According to GGA-PBE, GaSn in P63/mmc has an electronic DOS in a window of about ±0.2 eV centered on the Fermi energy of 0.440 states/eV per atom and an average v$_F$ of 10.75 10⁵ m/s.
At the GFN1-xTB (tight binding) level, ordered Zr$_{0.25}$Ti$_{0.75}$O$_2$ in C222, #21 (ε_[001] = -0.8%, uniaxial) shows a mean atomic volume of 10.8 Å³/atom.
At the GFN1-xTB (tight binding) level, ordered Hf$_{0.25}$Ti$_{0.75}$O$_2$ in Pm, #6 (ε$_{biax}$ = +2% in the (001) plane) (remark: doubtful: it relaxed to a cell whose proportions differ from the given one's by over 8%) shows a harmonic mean of the directional hole effective masses of 1.366 m₀, a strain energy of 1.987 meV atom⁻¹ and a mean in-plane stress σ$_∥$ (positive = tensile) of 1.024 GPa.
At the GLLB-SC level, w-BN shows a CBM effective mass of 0.43 m₀.
According to PBE+D3, Al5C3N in P63/mmc has a CBM effective mass of 0.34 m₀.
At the WC level, ordered Sn$_{0.5}$Ge$_{0.5}$O$_2$ in P2/c, #13 ((001) biaxial strain, ε$_∥$ = +2%, ε$_⊥$ = 0) shows a CBM effective mass of 0.13 m₀.
At the LDA level, gamma-Nb4N3 in I4/mmm shows an a of 4.321 Å, a unit-cell parameter c of 8.510 Å, a density of 8.645 g cm⁻³, an average nearest-neighbour interatomic distance of 2.135 Å, a distance from nitrogen to the closest atom in its first coordination shell of 2.128 Å and a largest N–ligand distance in the first coordination shell of 2.161 Å. When Nb4N3 (I4/mmm) is measured, a = 4.386, c = 8.683 Å (γ). When NbN0.75 (alloy, tetragonal, I4/mmm) is measured, the density is 8.32 g/cm³ (300 K, 42.9 at.% N).
At the GGA-PBE level, CuLi$_3$F$_6$ in P2$_1$/c, #14 shows a net spin moment of 0.20 Bohr magnetons per atom.
According to GGA-PBE, Pb$_2$Pd in I4/mcm, #140 (P = 0.5 GPa) has an electronic DOS in a window of about ±0.2 eV centered on the Fermi energy of 0.485 states/eV per atom.
According to TPSS, Pb2HfTiO6 in P4/mmm (at 4 GPa) has a calculated minimum direct band gap of 1.705 eV.
At the LDA level, CoNi3Si8 in Cmmm shows an electronic DOS in a window of about ±0.4 eV centered on the Fermi energy of 0.199 states/eV per atom.
At the GGA-PBEsol level, AgIrRu$_2$ in Pmm2, #25 shows an a of 2.713 Å, a lattice parameter b of 17.71 Å, a unit-cell parameter c of 4.770 Å, a density of 14.56 g cm⁻³, an average nearest-neighbour interatomic distance of 2.634 Å and a distance from ruthenium to the closest atom in its first coordination shell of 2.581 Å.
At the MACE-MPA-0 (machine-learned potential) level, Ba2SrZr3O9 in Pmm2 shows a mean atomic volume of 15.2 Å³/atom.
At the LDA level, B1 CdSe (Pmmn before relaxation) shows an energy relative to wurtzite of 78.46 meV atom⁻¹.
According to HSE, ordered Si$_{0.5}$Ge$_{0.5}$ in Cm, #8 has a calculated minimum direct band gap of 1.648 eV.
According to GGA-PBEsol, CuInO in P2/c, #13 (ε_[100] = +3%, uniaxial) has a mean atomic volume of 17.0 Å³/atom.
At the GGA-PBEsol level, WS$_3$ in Pm$\bar{3}$m, #221 (ε$_{biax}$ = +3% in the (001) plane) (remark: without LO-TO splitting) shows a highest optical phonon frequency at Γ of 387 cm⁻¹.
According to EAM (force field), Ti$_5$Zr in P$\bar{6}$m2, #187 (ε_[11$\bar{2}$0] = +3%, uniaxial) has a strain energy of 3.615 meV atom⁻¹ and an axial stress under uniaxial loading (tensile positive) of 1.864 GPa.
According to GGA-PBE, Mn$_2$NiSe$_4$ in Fd$\bar{3}$m, #227 (ε_[001] = +0.75%, uniaxial) (remark: doubtful) has an electronic DOS in a window of about ±0.4 eV centered on the Fermi energy of 0.557 states/eV per atom, a spin polarization near the Fermi level of 23.67 %, a largest atomic spin magnetic moment of 3.208 μB, a strain energy of 0.191 meV atom⁻¹ and an axial stress under uniaxial loading (tensile positive) of 0.563 GPa.
According to PET-OMat-S (machine-learned potential), TaScLi in P6$_3$/mmc, #194 has a mean atomic volume of 18.5 Å³/atom.
According to PBE+D3(BJ), ordered W$_{0.5}$Mo$_{0.5}$S$_2$ in P$\bar{6}$m2, #187 ((0001) biaxial strain, ε$_∥$ = +1.5%, ε$_⊥$ = 0) has a static k value of 12.4.
At the GGA-PBE level, InScSe3 in P63/mmc (remark: without LO-TO splitting) shows a highest optical phonon frequency at Γ of 296 cm⁻¹.
According to HSE06@PBE, PdPtRb$_4$F$_{12}$ in R$\bar{3}$m, #166 (P = 1.5 GPa) has a calculated minimum direct band gap of 3.752 eV.
According to MACE-MPA-0 (machine-learned potential), WHfO$_4$ in P2$_1$/c, #14 (ε_[010] = -0.5%, uniaxial) has a mean atomic volume of 12.6 Å³/atom.
At the GGA-PBEsol level, HfTiSnSiO8 in I-4m2 (at 16 GPa) shows a (V − V$_0$)/V$_0$ of -6.335 %.
According to r²SCAN, ordered RuGe$_{0.5}$Si$_{0.5}$ in P4/mmm, #123 (ε$_{biax}$ = +1% in the (110) plane) has an electronic DOS in a window of about ±0.2 eV centered on the Fermi energy of 0.156 states/eV per atom, a strain energy of 2.828 meV atom⁻¹ and a mean in-plane stress σ$_∥$ (positive = tensile) of 3.445 GPa.
According to GGA-PBE, MgZn3O4 in P3m1 (+1.5% biaxial strain in the (0001) plane) has a CBM effective mass of 0.20 m₀.
According to GGA-PBEsol, NbMoCSi in P3m1 (P3m1 order with 14% unlike pairs) has an electronic DOS in a window of about ±0.4 eV centered on the Fermi energy of 0.601 states/eV per atom.
At the PBE+D3(BJ) level, In3Ga3S2Se4 in Cm (-1.5% biaxial strain in the (001) plane) shows a mean atomic volume of 25.1 Å³/atom.
According to GGA-PBEsol, MnO in R$\bar{3}$m, #166 has an a of 3.146 Å, a unit-cell parameter c of 7.284 Å, a density of 5.662 g cm⁻³ and an average nearest-neighbour interatomic distance of 2.184 Å. Measurements on MnO (R-3m) find a = 3.149, c = 7.591 Å (rhombohedrally distorted rock salt, powder, neutron total scattering). Measurements on MnO (manganosite, Fm-3m) find a density of 5.365 g/cm³ (from cell volume).
At the PET-OMat-S (machine-learned potential) level, PbMg$_2$ in Fm$\bar{3}$m, #225 shows a mean atomic volume of 27.5 Å³/atom. Measurements on it find a volume of 26.62 Å³/atom (diffraction).
At the GGA-PBE level, Ba$_4$KSb$_3$O in I4/mcm, #140 (ε$_{biax}$ = -0.75% in the (010) plane) shows a mean atomic volume of 36.7 Å³/atom.